Computed values

OsAsTe (F-43m) | HSE06 | calculated least direct gap 0.97 eV
Ca5Pt2Sn (I4/mcm) | PBE | magnetic moment 0.0 μB/atom
CsCuO2 (#63) | r²SCAN | volume 22 Å³/atom [expt.: volume = 21.59 Å³/atom (diffraction)]
CsAlTiO4 (F-43m) | HSE06 | calculated band gap 6.0 eV
Rb2KCrF6 (#225) | r2SCAN+U | magnetic moment 0.3 μB/atom
Sr2As2O3Se2 (#5) | r²SCAN | density 4.66 g/cm³ | energy above competing phases 69 meV/atom | cohesive energy 4.33 eV/atom
LaAuO3 (#57) | r²SCAN | density 8.43 g/cm³ | cohesive energy 5.27 eV/atom
GdH3 (Fm-3m) | r²SCAN | volume 9 Å³/atom [expt.: GdH3 (P-3c1): volume = 10.13 Å³/atom (diffraction)]
β-BaZn2P2 | PBE | magnetic moment 0.0 μB/atom
Na3FeO4 (#13) | r²SCAN | magnetic moment 0.0 μB/atom
Hf2FeCo2Si (#63) | r²SCAN | calculated band gap 0.0 eV
Fe2O3 (#15) | r2SCAN+U+rVV10 | lead of the lowest order, collinear or not, over parallel spins 266 meV per magnetic atom
Sr2MnSbO6 (I4/mmm) | r²SCAN | calculated band gap 0.0 eV
BaYCuSe3 (#63) | r²SCAN | density 5.62 g/cm³ | energy above competing phases -60 meV/atom | cohesive energy 4.79 eV/atom
NaSn3SbTe5 (#160), gap: HSE06, wavelength: 589, thickness: 500 | an independent-particle absorption spectrum (r2SCAN+rVV10, shifted to HSE06's gap) | calculated height of the onset of absorption above the band gap 0.19 eV | spread of the onset of absorption between polarisations 0.24 eV | absorption coefficient at 589 nm 92.71 per μm | limiting solar efficiency of a film 500 nm thick 4.4 % | refractive index at 589 nm 5.44 | birefringence at 589 nm 0.973
LaVOS2 (#62) | r²SCAN (remark: the magnetic order is undecided) | magnetic moment 0.4 μB/atom
CoNi3Al3Si (#1) | r²SCAN | calculated band gap 0.0 eV
EuSO4 (Cmcm) | PBE | formation energy -2.1 eV/atom
TlCuMnS2 (#9) | r²SCAN | density 5.86 g/cm³ | energy above competing phases 43 meV/atom | cohesive energy 3.66 eV/atom
La2Th2O7 (#115) | r²SCAN | volume 16 Å³/atom
cotunnite-type ZrO2 | r²SCAN | volume 10 Å³/atom [expt.: ZrO2 (P21/c): volume = 11.74 Å³/atom (diffraction)]
Na2LiGaP2 (#115) | HSEsol | volume 18 Å³/atom
antiperovskite Sr3SnO (#221) | PBE | magnetic moment 0.0 μB/atom
Fe2MoO4 (#74) | r2SCAN+U | magnetic moment 0.0 μB/atom [expt.: Fe2MoO4 (inverse spinel, Fd-3m): saturation moment per atom = 0.0257 μB (0 K)]
LaNi3CuZn (#187) | r²SCAN | shear modulus 55.3 GPa | Young's modulus 145 GPa
NaTaF6 (#225) | r²SCAN | density 3.62 g/cm³ | energy above competing phases -67 meV/atom | cohesive energy 5.26 eV/atom
MgMnGe2O6 (C2/c) | a test of r2SCAN+U's magnetic order (no splitting calculated) | mean altermagnetic splitting in HSE06 0.000 eV
NaMgF3 (Cmcm) | HSE06 | calculated least direct gap 9.10 eV | density 3.11 g/cm³ | energy above competing phases 31 meV/atom [expt.: NaMgF3 (orthorhombic perovskite, Pnma): density = 3.058 g/cm³ (298 K)]
K2NaNiF6 (#225) | r²SCAN | density 3.35 g/cm³ | energy above competing phases -28 meV/atom | cohesive energy 3.97 eV/atom
Cs5Co2Fe2O9 (P1) | r2SCAN+rVV10 (remark: the magnetic order is undecided) | largest atomic moment 3.34 μB | magnetisation 0.03 T | size of the spin polarisation at Fermi level 100 % | lead of parallel spins over the best other order -446 meV per magnetic atom
KRuRhSb2 (P4/nmm) | r²SCAN | bulk modulus 37 GPa
LiBe2FeO4 (#24) | r2SCAN+U | volume 9 Å³/atom